Calculated properties

With HSE06, we obtain for Al4Cu4Si7Se18 (space group C2, no. 5) a calculated direct band gap of 1.98 eV and a calculated band-gap energy (incl. SOC) of 1.93 eV.

With r2SCAN, we obtain for D024 Ni3Ti a volume per atom of 11 Å³/atom. Experiment gives it a volume of 11.67 Å³/atom (diffraction).

Calculations on MgSc6In7Te14 (space group R-3) with r²SCAN+rVV10 yield a net magnetization of 0.0 Bohr magnetons per atom.

Calculations on V3NiO6 (space group R3, no. 146) with r2SCAN yield a net magnetization of 0.3 Bohr magnetons per atom.

With r2SCAN, we obtain for InNiLa3S7 (space group P63, no. 173) a ΔHf of -1.8 eV per atom.

Calculations on ordered CuGa0.5Al0.5Te2 (space group I-4, no. 82) with HSEsol yield a net magnetization of 0.0 Bohr magnetons per atom.

With r²SCAN+rVV10, we obtain for Pt6ThCs8 (space group R-3, no. 148) a B0 of 20 GPa.

With r2SCAN, we obtain for CuMg3AlS5 (space group R3m) a volume per atom of 18 Å³/atom.

With r2SCAN, we obtain for ordered Ba0.2Sr0.8O (space group P-3m1, no. 164) a G of 52 GPa and a Young's modulus E of 130 GPa.

Calculations on Ni2Th13O24 (space group P4/mmm) with r2SCAN yield a net magnetization of 0.0 Bohr magnetons per atom.

With r²SCAN (on a learned potential's structures, which DFT didn't relax again where its forces were small, with any size correction from that potential's own relaxations), we obtain for WYN3 (space group R3c, no. 161) (ion: Cu, by: interstitial, directions: 1) (remark: here with no correction for the supercell's size) a lowest energy barrier for long-range migration of interstitial Cu of 0.89 eV.

Calculations on Sn2RhCa (space group Cmcm, no. 63) with r2SCAN yield a volume per atom of 22 Å³/atom.